{"formula": "tetragonal ordered AgBr0.75I0.25", "sg": "No. 121", "xc": "DFT-PBEsol", "bulk modulus K [GPa]": 36}
{"formula": "Mg2AgAlS4", "sg": "I-42m", "xc": "PET-OMAD-S (machine-learned potential)", "remark": "without LO-TO splitting", "highest phonon wavenumber at q = 0 (without LO–TO splitting) [cm-1]": 424}
{"formula": "cubic NbIrSi", "sg": "No. 216", "xc": "DFT-PBEsol", "remark": "without LO-TO splitting", "highest phonon wavenumber at q = 0 (without LO–TO splitting) [cm-1]": 287}
{"formula": "tetragonal La2PtGa", "sg": "No. 123", "xc": "DFT-HSE06", "calculated Eg [eV]": 0.00}
{"formula": "tetragonal VNb2", "sg": "No. 139", "xc": "PET-OMat-S (machine-learned potential)", "remark": "without LO-TO splitting", "highest phonon wavenumber at q = 0 (without LO–TO splitting) [cm-1]": 194}
{"formula": "monoclinic InTaO4", "experimental value": "highest zone-centre phonon = 829 cm⁻¹ (powder, Raman scattering)", "xc": "HSE12s", "remark": "without LO-TO splitting", "highest phonon wavenumber at q = 0 (without LO–TO splitting) [cm-1]": 853}
{"formula": "orthorhombic ScWN3", "sg": "No. 26", "xc": "rev-vdW-DF2", "remark": "doubtful: it includes the strain energy of another functional's geometry", "formation energy from the elements [eV atom⁻¹]": -0.99}
{"formula": "tetragonal BaMgGa3", "sg": "No. 119", "xc": "DFT-r2SCAN", "average DOS within approximately ±0.2 eV of the Fermi level [states/eV per atom]": 0.342}